Calculated properties

In4AlAs4Sb (space group R3m) by PET-MAD-S 1.6+D3(BJ) (machine-learned potential) → bulk modulus 56 GPa
orthorhombic Nb3RuCN2 (space group Immm, No. 71) by HSE03 → volume 11.6 Å³ per atom
rhombohedral Ta2W3 (space group R-3m, No. 166) by PBEsol (remark: without LO-TO splitting) → top optical phonon 203 cm⁻¹
rhombohedral RaSrSTe (space group R3m, No. 160) by PET-MAD-S 1.6 (machine-learned potential) → bulk modulus 39 GPa
cubic CrFeCoPb (space group F-43m, No. 216) by r2SCAN → energy of formation 0.61 eV per atom
rhombohedral CdPbF6 (space group R-3, No. 148) by r2SCAN → density 5.767 g/cm³, mean distance to the nearest neighbour 2.095 Å, lattice constant a 5.312 Å, lattice constant c 15.33 Å, mean distance from the Cd site to its 6 nearest neighbours 2.222 Å
trigonal Hf2ZrS2Se4 (space group P3m1, No. 156) by rVV10 → energy of formation -1.42 eV per atom
tetragonal RbLiGa2S4 (space group I-4, No. 82) by r2SCAN → energy of formation -1.11 eV per atom
YAlSi2O7 (space group C2) by r²SCAN+rVV10 → mean electron mass 0.52 electron masses
rhombohedral IrRu (space group R-3m, No. 166) by SCAN → energy of formation -0.04 eV per atom
tetragonal Mo2RhPt (space group P4/mmm, No. 123) by PET-OMAD-S (machine-learned potential) → elastic constant C44 188.6 GPa, Poisson's ratio (Hill average) 0.258, longitudinal speed of sound in a polycrystal 5.869 km/s, transverse speed of sound in a polycrystal 3.352 km/s, elastic Debye temperature 454.5 K
orthorhombic NbRuMo2 (space group Imm2, No. 44) by PBEsol → bulk modulus 263 GPa
tetragonal BaMgO2 (space group P4/mmm, No. 123) by mTASK → calculated band gap 2.66 eV
monoclinic HgZnCdSe3 (space group Cc, No. 9), uniaxial [010] strain of +2%, laterally clamped by r2SCAN → energy relative to the unstrained cell 2.833 meV/atom, uniaxial stress, positive in tension 1.673 GPa
orthorhombic Ti3TaN2 (space group Imm2, No. 44) by r2SCAN → density 7.637 g/cm³, mean distance to the nearest neighbour 2.052 Å, lattice constant a 4.112 Å, lattice constant b 4.256 Å, lattice constant c 8.760 Å, mean distance from the Ta site to its 3 nearest neighbours 2.116 Å
tetragonal CuInGeS4 (space group I-4, No. 82) by PET-OMat-S (machine-learned potential) → energy of formation -0.43 eV per atom
3R-NbSe2 (space group R3m, No. 160) by HSE06+D3(BJ) → volume 20.2 Å³ per atom [experiment: volume = 21.62 Å³/atom (diffraction)]
monoclinic KRbTl2O2 (space group Cm, No. 8), biaxially strained by -0.8% in the (010) plane by PET-OMat-S+D3(BJ) (machine-learned potential) → volume 24.2 Å³ per atom
orthorhombic Ag2CdGeS2Te2 (space group Fmm2, No. 42) by PET-OMat-S (machine-learned potential) → lowest optical phonon at the zone centre (negative if imaginary) 21.29 cm⁻¹
monoclinic ZrTiS6 (space group Pm, No. 6), +1.8% shear deformation between [010] and [001] by r²SCAN+D3(BJ) (remark: without LO-TO splitting) → top optical phonon 576 cm⁻¹
tetragonal Cu2InGaSe4 (space group I-4, No. 82) by r2SCAN → lowest optical phonon at the zone centre (negative if imaginary) 60.53 cm⁻¹
Sc2TeS (space group P63/mmc) by HSE06 → volume 20.7 Å³ per atom
monoclinic CaAg2 (space group C2/m, No. 12) by PBEsol → volume 22.3 Å³ per atom [experiment: CaAg2 (Imma): volume = 23.05 Å³/atom (diffraction)]
Sr2TiSnO6 (space group I4/m) by DD-PBE0 → calculated band gap 5.33 eV
tetragonal LiZn2AlO4 (space group I-42m, No. 121) by AM05 → hole mass (harmonic mean over directions) 0.995 m_e
orthorhombic BaSrCdAs2 (space group Cmc2_1, No. 36) by r²SCAN+D3(BJ)-ATM (remark: doubtful) → mean electronic relative permittivity 9.149, long-wavelength refractive index (mean over directions) 3.025
Mn4Co4BiSb3 (space group P-43m), on the lattice of Mn4Rh4BiSb3 by AM05 → density of states within about 0.4 eV of the Fermi level 0.876 states/eV per atom, spin polarisation near the Fermi level 47.02 %, largest spin moment on one atom 3.574 μB
cubic CaLaPdZn (space group F-43m, No. 216) by PBEsol → energy of formation -0.46 eV per atom
Ta2Fe3Mn (space group R-3m) by PBEsol (remark: doubtful) → energy of formation -0.26 eV per atom
orthorhombic BeHF (space group I2_12_12_1, No. 24), biaxially strained by -2% in the (100) plane by MS1 → volume 10.4 Å³ per atom
KRb2TeF (space group P4/mmm) by HSE06 → calculated smallest direct gap 3.082 eV
hexagonal CdS (space group P6_3mc, No. 186) by HISS → calculated band gap 2.57 eV [experiment: CdS (phase not stated): band gap = 2.4 eV (direct, bulk)]